Calculated properties

In experiments on La3S4 (I-43d), the bulk modulus is 74 GPa. At the rVV10 level, La3S4 (I-43d) shows a compression modulus of 77 GPa. In the lab, WBaO4 (I41/a) shows a bulk modulus of 57 GPa. According to vdW-DF-cx, scheelite-type WBaO4 has a compression modulus of 62 GPa. According to LDA, L21-AlTiNi2 has a Ni spin moment of 0.00 Bohr magnetons. In the lab, SnCsI3 (Pnma) shows a = 10.35, b = 4.763, c = 17.684 Å (300 K, diffraction, on the paper's own axes). At the r2SCAN level, yellow-phase SnCsI3 shows a unit cell dimension a of 10.600 Å, a b-axis length of 4.775 Å and a c lattice constant of 17.922 Å.